* PbSi3C4 [R3m]: SevenNet-0 (machine-learned potential) volume 12.2 Å3/atom
* TaTiSi2 [Cmmm], -1% isotropic strain within the (001) plane: r2SCAN DOS within ~0.2 eV of EF 0.470 states/eV per atom
* cubic LaFeO3 [Pm-3m]: PBE a-axis length 3.872 Å, mass per unit volume 6.942 g/cm^3, avg. NN distance rNN 2.097 Å; vs observed: LaFeO3 (orthorhombic perovskite, Pbnm, Pnma): density 6.705 g/cm³ (powder, XRD Rietveld refinement)
* ScAs2S4I [P4/mmm]: r2SCAN ΔEf -0.56 eV per atom
* TiMoN2 [P-3m1], +1.5% biaxial strain in the (0001) plane, other dimensions held: LDA (remark: doubtful) DOS within ~0.2 eV of EF 0.293 states/eV per atom
* NaLiCrO4 [Cmcm]: PBE calculated bandgap energy 2.62 eV
* SrZrRu6Si4 [P6/mmm]: SevenNet-0 (machine-learned potential) ΔEf -0.52 eV per atom
* Cu4SiCO6 [C2]: MACE-MPA-0 (machine-learned potential) (remark: without LO-TO splitting) ω_max(Γ) 1462 1/cm
* chalcopyrite CdSiAs2: SevenNet-l3i5+D3(BJ) (machine-learned potential) lowest zone-center optical phonon frequency (negative if imaginary) 40.09 1/cm
* MnFePtNi [Pmmm]: PBE maximum distance from Pt to its first-shell neighbors 2.677 Å
* NbWMoS6, sheet: PBE DOS within ~0.2 eV of EF 0.352 states/eV per atom
* SrSi6N8 [Imm2]: PET-OMat-S (machine-learned potential) volume 12.0 Å3/atom; vs observed: volume 11.64 Å³/atom (diffraction)
* Bi2Sb2S3Se3 [R3m], +1.5% [1-100] uniaxial strain, lateral dimensions fixed: r²SCAN+D3(BJ) calculated bandgap energy 0.51 eV
* InAlPSb [Pmm2], at the lattice parameters of InGaPSb: SevenNet-l3i5 (machine-learned potential) (remark: without LO-TO splitting) ω_max(Γ) 367 1/cm
* monoclinic Nb6C5 [C2/m], +1.5% biaxial strain in the (010) plane: PBEsol volume 12.2 Å3/atom; vs observed: unstrained Nb6C5 (C2/m): volume 12.00 Å³/atom (diffraction)
* antiperovskite Ti3InC [Pm-3m]: MACE-MPA-0 (machine-learned potential) compression modulus 122 GPa